We ran PBEsol0+SOC on tetragonal WTiNa2N4 in I-4, no. 82 and found that its V/N is 14.4 Å³ per atom. When tetragonal GaTi2Mg in I-4m2, no. 119 is calculated with DFT (LDA), the V/N is 16.2 Å³ per atom. We ran DFT (r2SCAN) on orthorhombic VNb3 in Cmcm, no. 63 and found that its V/N is 16.9 Å³ per atom. We ran MACE-MPA-0 (machine-learned potential) on orthorhombic Ir4V2Ti2ScY in C222, no. 21 (-4.5% biaxial strain in the (001) plane) (remark: doubtful: it relaxed to a cell whose proportions differ from the given one's by over 8%) and found that its V/N is 17.7 Å³ per atom. We ran DFT (r2SCAN) on hexagonal IrKS2 in P63/mmc, no. 194 and found that its V/N is 20.0 Å³ per atom. In the lab, unstrained AuTi (Pm-3m) shows a volume of 17.23 Å³/atom (diffraction). When α-AuTi (+1% biaxial strain in the (001) plane) is calculated with BEEF-vdW, the V/N is 17.5 Å³ per atom. When orthorhombic SnTi3 is calculated with DFT (LDA), the V/N is 16.8 Å³ per atom. We ran HSE06+D3(BJ) on rhombohedral CAl4Cl6O in R3m, no. 160 and found that its V/N is 25.6 Å³ per atom. We ran EAM (force field) on monoclinic Pt5Pd in C2/m, no. 12 (at 5 GPa) and found that its V/N is 14.7 Å³ per atom. When hexagonal VTi3C2P2 in P-6m2, no. 187 (P-6m2 order with 20% unlike pairs) is calculated with DFT (PBEsol), the V/N is 11.8 Å³ per atom. When monoclinic Zn3MgSe4 in Cm, no. 8 is calculated with PET-OMat-S (machine-learned potential), the V/N is 24.5 Å³ per atom. Measurements on unstrained C6H11NO5 (P1) find a volume of 8.15 Å³/atom (150 K, diffraction). When triclinic C6H11NO5 in P1, no. 1 (+0.5% uniaxial strain along [010]) is calculated with PET-OMAD-S+D3(BJ) (machine-learned potential), the V/N is 7.8 Å³ per atom.